Simulation summary

| crystal | space group | case | functional | remark | highest-frequency Γ mode without LO–TO splitting [cm^-1] | measured |
|---|---|---|---|---|---|---|
| CdBa2S3 | P-3m1 | - | DFT (PBEsol) | without LO-TO splitting | 245 | - |
| Sr2SnIrO6 | C2/m | - | DFT (PBEsol) | without LO-TO splitting | 706 | - |
| Al3Ga3InSb7 | R3m | - | PET-OMAD-S (machine-learned potential) | without LO-TO splitting | 323 | - |
| Cd3Ag2Y2 | C2/m | - | PET-OMat-S (machine-learned potential) | without LO-TO splitting | 155 | - |
| CO2 | P42/mnm | pressure: 6 GPa | r2SCAN+rVV10 | without LO-TO splitting | 2379 | CO2 (alpha-CO2 (cubic), Pa-3): highest zone-centre phonon = 2344 cm⁻¹ (film, 65 K, infrared transmission spectroscopy) |
| C10H14O4Pt | P-1 | - | r2SCAN+D3(BJ) | without LO-TO splitting | 3199 | - |
| CaSrSiO4 | Cmcm | - | MACE-MPA-0 (machine-learned potential) | without LO-TO splitting | 779 | - |
| C14H22Cl2Cu2N4O2 | P-1 | pressure: 6 GPa | rVV10 | doubtful: the cell isn't fully relaxed; without LO-TO splitting | 3245 | - |
| Ca2SnN2 | C2/m | - | DFT (PBEsol) | without LO-TO splitting | 517 | - |
| BiScO4 | Cmmm | - | DFT-LDA | without LO-TO splitting | 689 | - |
| Hg4SSe2Te | P-4m2 | - | DFT (PBEsol) | without LO-TO splitting | 222 | - |
| NiPt6Ru | P4/mmm | - | SevenNet-0 (machine-learned potential) | without LO-TO splitting | 177 | - |